DFT results

TaSnC2 [P-4m2] | MACE-MPA-0 (machine-learned potential) | bulk modulus K: 114 GPa
V2FeZn3 [P63/mmc] | PBE | highest spin moment of any atom: 1.900 Bohr magnetons
Co2CrFe3O8 [R-3m], (0001) in-plane biaxial strain of +1.5% | rigid-ion Morse (force field) | strain energy: 4.620 meV atom⁻¹ | mean in-plane stress σ∥ (positive = tensile): 4.676 GPa
MoSb2 [Pnnm], in the unit cell of CrSb2 | PBEsol | mean nearest-neighbour distance: 2.644 Å | mean distance d_avg of the 6 nearest atoms from the Mo site: 2.649 Å
TiPd2Hg [Fm-3m] | PBEsol | lowest zone-center optical phonon frequency (negative if imaginary): 115.0 cm⁻¹
Ga5AlN6 [P31m], (0001) in-plane biaxial strain of +4.5% | GFN1-xTB (tight binding) | strain energy: 31.21 meV atom⁻¹ | mean in-plane stress σ∥ (positive = tensile): 7.999 GPa
Na2PtH6 [Fm-3m] | PBEsol | εs: 7.0
ordered Cs0.75Rb0.25Cl [Cmmm] | HSE06@PBE | calculated direct band gap: 6.213 eV
Ge2Sc2Te5 [P-3m1] | LDA | V/N: 27.1 Å³ per atom
Ti2NbN3 [P-3m1], (0001) in-plane biaxial strain of +1.2% | PBE | unit-cell edge length a: 3.071 Å | c lattice constant: 7.434 Å | ρ: 6.307 g/cm3 | mean nearest-neighbour distance: 2.146 Å | min. N–1NN distance: 2.129 Å | longest N–neighbour distance in the first coordination sphere: 2.210 Å
CdCl2 [R-3m], (0001) in-plane biaxial strain of -1% | LDA (VWN) | calculated direct band gap: 3.338 eV [experiment: unstrained CdCl2 (R-3m): band gap 6.4 eV (single crystal, near-normal-incidence reflectance)]
HfTiCu2Ge2 [Cmcm] | PBE+SOC | near-Fermi-level density of states (DOS, window half-width ≈ 0.4 eV): 0.371 states/eV per atom
ordered Sn0.25Ge0.375Si0.375 [Cm], -2% axial strain in the [100] direction | PBEsol | longest Ge–neighbour distance in the first coordination sphere: 2.621 Å | mean lateral strain ε_lat: 0.399 %
CuNi3 [I4/mmm], under 6 GPa | PBEsol | near-Fermi-level density of states (DOS, window half-width ≈ 0.2 eV): 1.225 states/eV per atom | mean Fermi speed: 2.155 10⁵ m/s | spin polarization near the Fermi level: -65.69 % | highest spin moment of any atom: 0.501 Bohr magnetons
TaTiC2 [R-3m], +2.4% uniaxial strain along [1-100], other dimensions held | PBE | near-Fermi-level density of states (DOS, window half-width ≈ 0.2 eV): 0.307 states/eV per atom | mean Fermi speed: 6.448 10⁵ m/s | strain energy: 10.07 meV atom⁻¹ | uniaxial stress (+ tensile, − compressive): 12.53 GPa
SnSSe, atomically thin sheet | PBE (remark: doubtful) | electron affinity (EA): 5.90 eV
HfMoCN [P-6], under 12 GPa | WC | near-Fermi-level density of states (DOS, window half-width ≈ 0.4 eV): 0.308 states/eV per atom
calcite-type AlBO3 | optB88-vdW | calculated direct band gap: 6.050 eV
Ga4P [P-43m] | rSCAN (remark: doubtful: it includes the strain energy of another functional's geometry) | heat of formation: 0.19 eV atom⁻¹
rutile-type MgF2 | revPBE | V/N: 12.0 Å³ per atom [experiment: volume 10.73 Å³/atom (diffraction)]
Pb2ZrTiO6 [P4/mmm], initial symmetry P4/mmm | PBE | bulk modulus K: 164 GPa [experiment: PbZr0.5Ti0.5O3 (alloy): bulk modulus 76 GPa (ceramic, sample possibly porous)]
PbBi2SnO6 [R32], under 7.5 GPa | PBEsol | unit-cell edge length a: 6.049 Å | c lattice constant: 14.42 Å | ρ: 9.154 g/cm3 | mean nearest-neighbour distance: 2.117 Å | min. Bi–1NN distance: 2.215 Å | longest Bi–neighbour distance in the first coordination sphere: 2.389 Å
Mg3SSeTe [P3m1] | PBE | effective mass of electrons: 0.21 m_e
wurtzite AlN [P6_3mc], (11-20) in-plane biaxial strain of -4.5% | SevenNet-l3i5+D3(BJ) (machine-learned potential) | V/N: 9.9 Å³ per atom [experiment: unstrained AlN (P63mc): volume 10.43 Å³/atom (diffraction)]